Simulation summary

- AuPb4 (Ccce), +1.8% shear strain between [100] and [001]: PBE average DOS within approximately ±0.2 eV of the Fermi level 0.472 states/eV per atom
- TiCuRbN2 (No. 115): GW (G0W0@LDA) calculated band-gap energy 1.4 eV
- NbS2Cl2 (No. 12): GW (G0W0@PBE) calculated band-gap energy 2.6 eV; vs experimental value: band gap 1.89 eV (single crystal, 298 K, indirect, optical absorption)
- cubic HfPbO3 (No. 221): r2SCAN m_e* 0.29 m₀
- Al4NiCo2Mn (No. 47), P4/mmm ordering: PBE average DOS within approximately ±0.4 eV of the Fermi level 0.543 states/eV per atom, degree of spin polarisation around E_F -26.38 %, highest spin moment of any atom 1.415 μ_B
- Mg3Zn5S4Se4 (Pm), -1.5% uniaxial strain along [010]: PBE+D3 calculated minimum vertical band gap 1.822 eV
- Al3In4ScN8 (No. 6): r2SCAN m_h* (harmonic average over directions) 0.666 m₀
- CdZnSi2O6 (No. 8), ε_biax = +1.5% in the (010) plane, all other strains zero: PBEsol (remark: doubtful) m_h* (harmonic average over directions) 0.808 m₀
- ReMoS2Te2 (No. 156): LAK (remark: doubtful: it includes the strain energy of another functional's geometry) enthalpy of formation -0.2 eV atom⁻¹
- ordered Hg0.5Zn0.5S (No. 186), pressure: 3 GPa: PBE m_e* 0.07 m₀
- HgAc4LiGe2 (No. 166), [0001] axis strained uniaxially by +3%: r2SCAN atomic volume 31 Å^3/atom
- zinc blende HfC (No. 216): PW91 atomic volume 16 Å^3/atom
- Sr2H2ClBr (No. 99), [100] axis strained uniaxially by +1.6%: PW91 E_strained − E_unstrained 0.772 meV per atom, uniaxial normal stress (compression negative) 0.778 GPa
- CsBiF4 (R-3m), +1.5% shear strain between [0001] and [1-100]: r2SCAN E_strained − E_unstrained 0.282 meV per atom, shearing stress (τ) 0.300 GPa
- PdNiSi2 (No. 11): SevenNet-0 (machine-learned potential) (remark: without LO-TO splitting) highest Γ-point phonon frequency 349 cm⁻¹
- GaIn2P3 (No. 44), [001] axis strained uniaxially by -1.6%: PBEsol E_strained − E_unstrained 1.291 meV per atom, uniaxial normal stress (compression negative) -1.057 GPa
- orthorhombic SiS2: PBE+D3(BJ) atomic volume 24 Å^3/atom; vs experimental value: volume 24.65 Å³/atom (diffraction)
- SnSi3 (P-4m2): PBEsol (remark: doubtful: the gap is so narrow that the bands may be crossed or inverted) calculated band-gap energy 0.1 eV
- PbGeSi14 (P-4m2): GFN1-xTB (tight binding) Hill shear modulus 38.27 GPa, E_VRH 98.18 GPa, second-order elastic constant C11 128.6 GPa, second-order elastic constant C12 41.44 GPa, second-order elastic constant C13 56.03 GPa, second-order elastic constant C33 113.5 GPa
- Ca2PCl (P3m1): LDA bulk modulus K 43 GPa
- TiHfPb2S6 (No. 25), pressure: 6 GPa: PBE unit-cell parameter a 4.766 Å, unit-cell edge length b 9.449 Å, unit-cell parameter c 4.966 Å, volumetric mass density 6.186 g/cm^3, average nearest-neighbour interatomic distance 2.426 Å, shortest Ti nearest-neighbour distance 2.154 Å
- ordered In0.75Ga0.25Te (No. 97), (001) in-plane biaxial strain of +0.75%: PBEsol E_strained − E_unstrained 0.477 meV per atom, avg. in-plane stress (+ = tension) 0.375 GPa
- MgGeO3 (R32), at 8 GPa: PBE volume change -4.165 %
- CdHgS2 (P3m1): PBEsol (remark: doubtful: the gap is so narrow that the bands may be crossed or inverted) calculated minimum vertical band gap 0.111 eV
- CrTiN2 (No. 123), (110) in-plane biaxial strain of +2.4%: MACE-MPA-0 (machine-learned potential) E_strained − E_unstrained 11.85 meV per atom, avg. in-plane stress (+ = tension) 8.325 GPa
- Pb2HfBa3O9 (No. 123): WC (remark: doubtful: it includes the strain energy of another functional's geometry) enthalpy of formation -2.3 eV atom⁻¹
- InSbSeTe2, 2D slab: PBE (remark: without LO-TO splitting) highest Γ-point phonon frequency 178 cm⁻¹
- SnGeSiS6 (No. 9), (001) in-plane biaxial strain of -2%: HSE06@PBE calculated band-gap energy 2.7 eV
- GaCo4AuS8 (No. 216): PET-OMat-S (machine-learned potential) polycrystalline P-wave velocity 5.688 km s⁻¹, polycrystalline shear wave velocity 3.102 km s⁻¹, elastic Debye temperature θ_D 406.1 K
- Co6FeMn (No. 123), [110] axis strained uniaxially by -0.8%: MACE-MPA-0 (machine-learned potential) atomic volume 11 Å^3/atom
- Zr2SrBaO6 (No. 123), (001) in-plane biaxial strain of -2%: HSE06@PBE calculated minimum vertical band gap 5.386 eV
- WMo2TiTe8 (No. 25), ε_biax = +3% in the (010) plane, all other strains zero: PBE average DOS within approximately ±0.4 eV of the Fermi level 0.396 states/eV per atom